Task: estimate the r2SCAN result for Cu3Si2 (space group R-3m, no. 166) (+3.38% shear, axes [0001] and [1-100]).
Answer: density of states within about 0.2 eV of the Fermi level 0.252 states/eV per atom, energy relative to the unstrained cell 2.767 meV/atom and shear stress 2.083 GPa

Task: estimate the r2SCAN result for InAl2N3 (space group Imm2, no. 44).
Answer: density 4.899 g/cm³, mean distance to the nearest neighbour 1.927 Å, lattice constant a 3.212 Å, lattice constant b 9.716 Å, lattice constant c 4.579 Å and mean distance from the N site to its 4 nearest neighbours 1.985 Å

Task: estimate the MEAM (force field) result for V4Ni (space group C2/m, no. 12) (+3% equibiaxial strain in (001)).
Answer: lowest optical phonon at the zone centre (negative if imaginary) 146.7 cm⁻¹

Q: What does HSE06 give for BiAlO3 (space group Amm2)?
A: The energy of formation is -2.08 eV per atom.

Task: estimate the r²SCAN+rVV10 result for SrCaSn4Se6 (space group C2/m, no. 12).
Answer: hole mass (harmonic mean over directions) 0.159 m_e

Experimentally, unstrained NbPt2 (Immm) has a volume of 15.60 Å³/atom (diffraction).
Task: estimate the PBEsol result for NbPt2 (space group Immm, no. 71) (under uniaxial strain of +1% in the [010] direction).
Answer: volume 15.6 Å³ per atom

Q: What does PBEsol give for monoclinic disilver carbonate (+2.25% shear, axes [001] and [010])?
A: The calculated smallest direct gap is 1.170 eV.

Q: What does WC give for Cu2SnSb (space group R-3m, no. 166)?
A: The density of states within about 0.2 eV of the Fermi level is 0.405 states/eV per atom and the mean Fermi velocity is 11.25 10⁵ m/s.

Measurements on H3BOF4 (P-1) at ambient pressure find a volume of 9.84 Å³/atom (diffraction).
Q: What does HSE06+D3(BJ) give for H3BOF4 (space group P-1, no. 2) (at p = 1.5 GPa)?
A: The volume is 8.7 Å³ per atom.

Task: estimate the MACE-MPA-0 (machine-learned potential) result for Cu3Au-type Au3Li (in the Au3Cu lattice).
Answer: lowest optical phonon at the zone centre (negative if imaginary) 77.16 cm⁻¹

Task: estimate the PBEsol result for Co4Ni (space group Immm, no. 71).
Answer: density of states within about 0.2 eV of the Fermi level 1.095 states/eV per atom, spin polarisation near the Fermi level -72.21 %, shear modulus (Hill average) 114.6 GPa, Young's modulus (Hill average) 296.7 GPa, largest spin moment on one atom 1.683 μB and Poisson's ratio (Hill average) 0.294

Task: estimate the MACE-MPA-0 (machine-learned potential) result for Ca2RuZnO6 (space group I4/m).
Answer: lowest optical phonon at the zone centre (negative if imaginary) -137.6 cm⁻¹